Computed values

Compound & Symmetry & Case & Functional & Result & experiment \\
\hline
AlB2In3N6 & Cm & - & DFT (r2SCAN) & mean atomic volume 11.1 Å^3/atom & - \\
antiferrodistortive strontium titanium oxide & - & - & PET-OMat-S (machine-learned potential) & mean atomic volume 12.2 Å^3/atom & volume = 11.84 Å³/atom (diffraction) \\
VMoP2 & P-6m2 & - & DFT (PBE) & ρ 6.076 g/cm³; average nearest-neighbor distance 2.426 Å; length of lattice vector a 3.254 Å; lattice parameter c 12.45 Å; average nearest-neighbor distance at the 6-coordinate P site 2.440 Å & - \\
AsSbSeTe2 & - & sheet, +3% biaxial strain in its plane & DFT (PBEsol) & energy difference ΔE with respect to the unstrained lattice 14.27 meV atom⁻¹; average in-plane stress σ2D (+ tensile, − compressive) 2.543 N/m & - \\